- Mg3NbIr4 (space group No. 123): r²SCAN lattice parameter along the a axis 4.399 Å, cell parameter along the c axis 6.210 Å, density 12.91 g/cc, avg. NN distance rNN 2.687 Å
- Nb2AlN (space group No. 194), +1.2% biaxial strain in the (10-10) plane: HSE06 DOS within ~0.2 eV of EF 0.224 states/eV per atom, strain energy Es 4.890 meV/atom, average in-plane stress (tensile positive) 4.508 GPa
- silicon(IV) oxide (SiO2) (space group No. 1), -1% uniaxial strain along [100]: HSE06 distance from silicon to the furthest atom in its first coordination sphere 1.634 Å, average transverse strain 0.195 %
- hcp argon (space group No. 194): DD-r2SCANH computed E_gap 14.45 eV; vs experimental value: Ar (Fm-3m): band gap 14.2 eV (exciton series limit in absorption and reflection)
- Cd3SnSe4 (space group No. 121): HSE06 computed E_gap 1.61 eV
- ordered TiI2.5Br0.5 (space group No. 38): LDA volume 30.1 A^3/atom
- Ta2WSnS8 (space group No. 8), at 4 GPa: rev-vdW-DF2 computed E_gap 0.00 eV
- Mg6Zr3Sc5 (space group No. 38), Amm2 order with 62% unlike pairs: r²SCAN lattice parameter along the a axis 4.578 Å, length of lattice vector b 4.598 Å, cell parameter along the c axis 31.05 Å, density 3.273 g/cc, avg. NN distance rNN 3.130 Å
- Co5In2Ni (space group R3m), -1% biaxial strain in the (10-10) plane: HISS (remark: doubtful: the cells may be in different spin or electronic states, so their differences needn't come from the stated change) magnetization M 1.37 μ_B/atom
- SbAl4PAs4 (space group No. 44), at 8 GPa: mBEEF DOS within ~0.2 eV of EF 0.281 states/eV per atom
- NbGeC2 (space group P3m1), -1% biaxial strain in the (0001) plane: MACE-MPA-0 (machine-learned potential) strain energy Es 2.497 meV/atom, average in-plane stress (tensile positive) -3.104 GPa
- Na2TlInCl4 (space group No. 74), on the lattice of Na2TlInBr4: HSE06 (remark: doubtful) hole conductivity effective mass (directional harmonic mean) 2.140 mₑ
- HfMnRhFe (space group P-42m): r²SCAN DOS within ~0.4 eV of EF 0.797 states/eV per atom, spin polarization near the Fermi level 13.63 %, maximum local spin moment 3.624 μB
- MnRu3Co2 (space group No. 38): PBEsol volume 11.8 A^3/atom
- In2Al4P5Sb (space group No. 156), +0.5% biaxial strain in the (10-10) plane: HSE06 volume 23.7 A^3/atom
- FeAg3F7 (space group Cmmm): r²SCAN volume 14.0 A^3/atom
- Cs2TlAlCl6 (space group No. 123): PBEsol computed E_gap 0.00 eV
- tetraiodomethane (CI4) (space group No. 121), -0.8% uniaxial strain along [110]: HSE06+D3 computed E_gap 2.18 eV
- TiWO5 (space group No. 8): r²SCAN enthalpy of formation -2.66 eV atom⁻¹
- Nb4P5 (space group I4/m), -0.5% biaxial strain in the (001) plane: PET-OMat-S (machine-learned potential) strain energy Es 0.664 meV/atom, average in-plane stress (tensile positive) -1.266 GPa
- BaZn2Bi2 (space group No. 139): WC computed E_gap 0.00 eV
- Cs3TbF6 (space group No. 225): HSE06+SOC maximum local spin moment 5.809 μB, magnitude of the largest atomic orbital magnetic moment 1.208 μB
- C2N2Te (space group No. 64): mTASK effective mass of electrons 0.88 mₑ
- caesium hexafluorotantalate (CsTaF6) (space group No. 148), on the lattice of TlTaF6: PBEsol computed direct gap Eg,dir 6.540 eV